Mo11FeSi24 in C2
functional: r²SCAN
bulk modulus B0: 214 GPa

Y4Ga2O9 in P21/c
functional: the study of doping limits (r2SCAN, against HSE06's band edges)
n-type dopability limit below the conduction-band minimum (CBM): 1.14 eV
p-type dopability limit above the valence band edge: 1.28 eV

(131)-oriented Zr3ON surface in C2/m
functional: r²SCAN
remark: on (131), with the saddle 0.15 eV below the gas
DFT-r2SCAN reaction barrier for H2 dissociation starting from the free molecule and clean surface: 0 eV

Cd16MnSi15N32 in P1
functional: r²SCAN
remark: the magnetic order is undecided
net magnetic moment μ: 0.0 Bohr magnetons per atom

orthorhombic yttrium tungstate
functional: r²SCAN
bulk modulus B0: 34 GPa

Hf2VAl3 in R-3m
functional: r²SCAN
modulus of rigidity (G): 104 GPa
elastic modulus: 245 GPa

(110)-oriented ordered Sn0.25Si0.75 surface in P-4m2
functional: r2SCAN+rVV10
ionization potential: 4.9 eV

CoSi3P3 in P21
functional: DD-r2SCANH
offset of the lowest direct gap above the band gap computed with DD-r²SCANH: 0.15 eV

KAu2Cd3 in P6/mmm
functional: r²SCAN
bulk modulus B0: 47 GPa

Li2ZnSiTe4 in I-42m
functional: r2SCAN+rVV10
modulus of rigidity (G): 14 GPa
elastic modulus: 36 GPa

Gd4Ga2O9 in P21/c
functional: r²SCAN
remark: without LO-TO splitting
ω_max(Γ): 794 1/cm

(221)-oriented FeCo3 surface in Pm-3m
functional: r²SCAN
electron work function: 4.7 eV

Zr8C3N4 in I4/mmm
functional: r²SCAN
modulus of rigidity (G): 157 GPa
elastic modulus: 382 GPa

(110)-oriented Ti4As3 surface in I-43d
functional: r²SCAN
specific surface energy: 1.5 J/m^2

(110)-oriented Y3GaO6 surface in Cmc21
functional: the study of adsorption in HSE06+D4 (starting from r2SCAN's structures)
remark: at this coverage
E_ads(H) from HSE06+D4: 1.065 eV

α-cobalt pyrophosphate
functional: HSE06
V/N: 11 Å³ per atom
experiment: Co2P2O7 (C2/m): volume 11.36 Å³/atom (298 K, diffraction)

PtBiSb in P213
functional: r2SCAN+rVV10
V/N: 24 Å³ per atom

MnSeO3 in Pnma
functional: r²SCAN
modulus of rigidity (G): 43 GPa
elastic modulus: 110 GPa

ZnIn2SnP4 in I-42m
functional: HSE06
calculated Eg^dir: 1.52 eV
calculated band gap with SOC: 1.48 eV

AgAlTeS in I212121, (012) surface
functional: r²SCAN
specific surface energy: 0.4 J/m^2

MgCdZn2Te4 in I-4
functional: r²SCAN
ion-clamped dielectric constant (r²SCAN): 6.91

BaAg2Te2 in Pnma
functional: HSE06
hole Fermi surface complexity factor (HSE06): 1.1
HSE06 hole effective mass along the lightest direction: 0.22 m0
mh* in the heaviest direction (HSE06): 0.89 m0
HSE06 minimum direct VB1–VB2 splitting near the VBM: 0.15 eV
assured Nv*K* for holes (HSE06): 1.1
assured hole DOS mass mdh calculated with the HSE06 hybrid functional: 0.46 m0

(110)-oriented B2 RuGa surface in Pm-3m
functional: r²SCAN
specific surface energy: 1.9 J/m^2

Ta2GaN in P63/mmc, isolated Mg solute atom
functional: r²SCAN
magnesium heat of solution: -0.27 eV
Mg dissolution enthalpy under solute-saturated conditions: 0.55 eV
misfit volume of Mg: -0.3 Å^3

Li3ScCl6 in C2
functional: r²SCAN
net magnetic moment μ: 0.0 Bohr magnetons per atom

NbWSe4 in Pm
functional: r2SCAN+rVV10
largest local moment: 0.24 Bohr magnetons
Js: 0.00 T
magnitude of the spin polarisation of the Fermi-level density of states: 0.00 %
FM stabilisation energy against the most favourable competing order: -7 meV per magnetic atom

Ga2Al4O9 in P-3c1
functional: HSE06
calculated bandgap: 6.6 eV

Pu2Pt3 in Fdd2
functional: r²SCAN
largest local moment: 4.76 Bohr magnetons
Js: 1.15 T
magnitude of the spin polarisation of the Fermi-level density of states: 52 %
FM stabilisation energy against the most favourable competing order: 4 meV per magnetic atom

Li2PdSb in Fm-3m, (111) surface
functional: r2SCAN+rVV10
specific surface energy: 0.6 J/m^2

Ca2Ir2O7 in Fd-3m
functional: r2SCAN+rVV10
mass density: 7.30 g/cm³
energy above the convex hull of competing phases: -12 meV per atom
atomisation energy per atom: 5.43 eV per atom
density of states at the Fermi level: 0.45 per eV per atom

(001)-oriented In24Al7BN32 surface in P1
functional: r²SCAN
specific surface energy: 1.5 J/m^2

half-Heusler YPdSb in F-43m
functional: r²SCAN
E_form: -1.2 eV per atom